DFT results

rVV10 run on carlinite (STl₂) finished: unit-cell edge length a = 12.576 Å, length of lattice vector c = 18.136 Å; vs experiment: a = 12.15, c = 18.19 Å (diffraction)
r²SCAN run on zinc-blende BeSe (F-43m) finished: unit-cell edge length a = 5.163 Å; vs experiment: a = 5.14 Å (cF8)
HSE06 run on tetragonal B₄Nd (P4/mbm) finished: unit-cell edge length a = 7.213 Å, length of lattice vector c = 4.106 Å; vs experiment: a = 7.219, c = 4.102 Å (tetragonal)
PBE0 run on Ca2N (R-3m) finished: unit-cell edge length a = 3.598 Å, length of lattice vector c = 19.362 Å; vs experiment: a = 3.627, c = 18.972 Å (298 K, diffraction)
LAK run on rock-salt BaS (Fm-3m) finished: unit-cell edge length a = 6.476 Å; vs experiment: a = 6.39 Å (rock salt)
HSE06 run on orthorhombic N₅Ta₃ finished: unit-cell edge length a = 3.867 Å, lattice constant b = 10.244 Å, length of lattice vector c = 10.275 Å; vs experiment: a = 3.893, b = 10.264, c = 10.264 Å (diffraction, on the paper's own axes)
r2SCAN+D4 run on zircon-type AsO₄Y (I4₁/amd) finished: unit-cell edge length a = 7.046 Å, length of lattice vector c = 6.288 Å; vs experiment: a = 7.046, c = 6.289 Å (single crystal, single-crystal X-ray diffraction)
revPBE+D3 run on PdSn2 (I41/acd) finished: unit-cell edge length a = 6.479 Å, length of lattice vector c = 24.291 Å; vs experiment: a = 6.492, c = 24.363 Å (tetragonal, powder XRD)
rVV10 run on tetragonal Mn₃O₈Ta₂ (I4₁/a) finished: unit-cell edge length a = 11.343 Å, length of lattice vector c = 9.887 Å; vs experiment: a = 11.213, c = 9.772 Å (100 K, diffraction)
HSE06 run on olivine-type Al₂BeO₄ finished: unit-cell edge length a = 9.395 Å, lattice constant b = 5.469 Å, length of lattice vector c = 4.419 Å; vs experiment: a = 9.396, b = 5.471, c = 4.424 Å (298 K, diffraction, on the paper's own axes)
HSE06 run on triclinic P₄Ru finished: unit-cell edge length a = 4.704 Å, lattice constant b = 7.140 Å, length of lattice vector c = 7.507 Å, unit-cell parameter α = 111.17 degrees, lattice angle β = 90.37 degrees, unit-cell parameter γ = 100.42 degrees; vs experiment: a = 4.713 Å (diffraction, on the paper's own axes)
r2SCAN+D4 run on rhombohedral AlNdO₃ finished: unit-cell edge length a = 5.323 Å, length of lattice vector c = 12.885 Å; vs experiment: a = 5.321, c = 12.916 Å (powder XRD)
HSE06+D3 run on monoclinic B₂HfO₅ (P2₁/c) finished: unit-cell edge length a = 4.360 Å, lattice constant b = 6.865 Å, length of lattice vector c = 8.912 Å, lattice angle β = 90.79 degrees; vs experiment: a = 4.385, b = 6.906, c = 8.976 Å (X-ray diffraction, on the paper's own axes)
BLYP run on β-Ge₃N₄ (P6₃/m) finished: unit-cell edge length a = 8.200 Å, length of lattice vector c = 3.144 Å; vs experiment: a = 8.038, c = 3.074 Å (powder)
rVV10 run on PrAlO3 (R-3c) finished: unit-cell edge length a = 5.420 Å, length of lattice vector c = 13.132 Å; vs experiment: a = 5.35, c = 13.047 Å (diffraction)
HSE06+D3 run on orthorhombic PtZr (Cmcm) finished: unit-cell edge length a = 3.315 Å, lattice constant b = 10.273 Å, length of lattice vector c = 4.260 Å